Computed values

HSE06 run on InGa2 (I4/mmm, #139), +2% (001) biaxial strain (remark: doubtful: the k-mesh, or the interpolation on it, may be too coarse) finished: atomic volume = 22 A^3/atom
PET-MAD-S 1.6 (machine-learned potential) run on LiPt4PdSb (P4/mmm, #123) finished: atomic volume = 16 A^3/atom
r2SCAN run on Mg2Cd2ZnTe5 (Imm2, #44) finished: atomic volume = 33 A^3/atom
rev-vdW-DF2 run on SnReS3Se (C2/m, #12) finished: atomic volume = 21 A^3/atom
MACE-MPA-0+D3(BJ) (machine-learned potential) run on Ruddlesden–Popper Sr3Ti2O7, +1.5% (100) biaxial strain finished: atomic volume = 13 A^3/atom; vs experiment: unstrained Sr3Ti2O7 (I4/mmm): volume = 12.92 Å³/atom (diffraction)
PBEsol run on K2MgH4 (I4/mmm) finished: atomic volume = 15 A^3/atom; vs experiment: volume = 15.82 Å³/atom (diffraction)
MACE-MPA-0 (machine-learned potential) run on NiAg2CuIn2 (P3m1, #156), -1.5% (0001) biaxial strain finished: atomic volume = 17 A^3/atom
PBEsol run on Zr2AgNi3In2 (P-4m2, #115) finished: atomic volume = 16 A^3/atom
HSEsol run on Ag8In3Bi (R3m, #160) finished: atomic volume = 20 A^3/atom
r²SCAN+D3(BJ) run on ScSe3 (Cmcm, #63), -1.2% uniaxial strain parallel to [010] finished: atomic volume = 21 A^3/atom
PBEsol run on CoNi3SiGe (P3m1, #156), at 9 GPa finished: atomic volume = 11 A^3/atom
HSE06 run on AgInGa5 (P4/mmm), -1.2% biaxial strain in the (110) plane finished: atomic volume = 20 A^3/atom
r2SCAN run on Ag2AsOF5 (Imm2, #44), +1% (001) biaxial strain finished: atomic volume = 17 A^3/atom
MACE-MPA-0 (machine-learned potential) run on Ir2NiCuAl2 (P4mm, #99), -1.2% uniaxial strain parallel to [110] finished: atomic volume = 13 A^3/atom
HSE06 run on NpI3 (neptunium triiodide) (P63/m, #176) (remark: not the ground state) finished: atomic volume = 39 A^3/atom
r2SCAN run on Cu2GaBSe4 (Ama2, #40) finished: atomic volume = 19 A^3/atom